Calculated properties

[r2SCAN] ZrAuAl (space group Pnma): volume = 18 Å³/atom
[r2SCAN] CaNi₃Zn₂ (space group P6/mmm): volume = 15 Å³/atom
[r2SCAN] Li₃Sc(BO₃)₂ (space group P2₁/c): volume = 10 Å³/atom; vs measured: volume = 9.69 Å³/atom (293 K, diffraction)
[r2SCAN] TlPd2Se3 (space group P-3m1): volume = 24 Å³/atom
[r2SCAN] Sm₂ZnGe₂ (space group P4/mbm): volume = 22 Å³/atom
[r2SCAN] TlBH4 (space group P63mc): volume = 13 Å³/atom
[r2SCAN] UHfC₂ (space group I4₁/amd): volume = 14 Å³/atom
[r2SCAN] NaSnAs (space group Pca21): volume = 26 Å³/atom
[r2SCAN] CoGe (space group P6/mmm): volume = 13 Å³/atom
[r²SCAN+rVV10] HgSeO2F (space group P21/c): volume = 18 Å³/atom
[r²SCAN+rVV10] ScOCl (scandium oxychloride) (space group Cmcm): volume = 20 Å³/atom
[r2SCAN] ScAl3C3 (space group R3m): volume = 12 Å³/atom; vs measured: ScAl3C3 (P63/mmc): volume = 11.68 Å³/atom (diffraction)
[r2SCAN] ScCuGe (space group P6₃mc): volume = 16 Å³/atom
[LDA] Hf₂Ni₂Bi₃ (space group R3m): volume = 22 Å³/atom
[r2SCAN] GeF₃ (space group P2₁/c): volume = 14 Å³/atom
[r2SCAN] Zr₅AlC₃H (space group P3m1): volume = 15 Å³/atom
[r²SCAN+rVV10] BaPb₂Sb (space group P4/mmm): volume = 32 Å³/atom
[PBE] Lu4NH4 (space group P-3m1): volume = 13 Å³/atom
[r2SCAN] NaCa₂IO₆ (space group R3̄): volume = 13 Å³/atom
[r2SCAN] ZrRhP (space group Pnma): volume = 15 Å³/atom
[HSE06] GaAsO₄ (gallium arsenate) (space group P4̄3n): volume = 21 Å³/atom; vs measured: GaAsO4 (P3121): volume = 13.61 Å³/atom (173 K, diffraction)
[rev-vdW-DF2] Sb₂Te₃ (antimony telluride) (space group C2/m): volume = 33 Å³/atom; vs measured: Sb2Te3 (R-3m): volume = 31.24 Å³/atom (diffraction)
[HSE06+D3] GaAlTe4 (space group Cm): volume = 30 Å³/atom
[r2SCAN] Nb₃Bi₂ (space group I4/mmm): volume = 24 Å³/atom